DFT results

| compound | space group | system | method | result | lab value |
|---|---|---|---|---|---|
| PbGe7 | Pmm2 | - | DFT-PBE | energy of formation 0.10 eV per atom | - |
| ordered W0.125Mo0.875 | P2/m | - | DFT-PBE | density of states within about 0.2 eV of the Fermi level 0.640 states/eV per atom | - |
| Mn7Rh2AgO12 | C2 | - | DFT (r2SCAN) | largest spin moment on one atom 4.500 μB | - |
| pyrochlore In2Ge2O7 | - | P = 4.5 GPa | PET-MAD-S 1.6 (machine-learned potential) | volume 10.3 Å³ per atom | In2Ge2O7 (C2/m) at ambient pressure: volume 12.54 Å³/atom (diffraction) |
| TaRuCoAl | P4mm | - | WC | density of states within about 0.2 eV of the Fermi level 0.571 states/eV per atom; mean Fermi velocity 3.270 10⁵ m/s | - |
| MgCdSe2 | P3m1 | - | PBEsol+D3 | volume 26.2 Å³ per atom | - |
| MgAg6Cl8 | Fm-3m | - | GFN1-xTB (tight binding) | shear modulus (Hill average) 12.72 GPa; Young's modulus (Hill average) 35.50 GPa; elastic constant C11 91.79 GPa; elastic constant C12 38.72 GPa; elastic constant C44 7.39 GPa | - |
| AgAu4In | P-6m2 | - | DFT-PBE | density of states within about 0.2 eV of the Fermi level 0.282 states/eV per atom | - |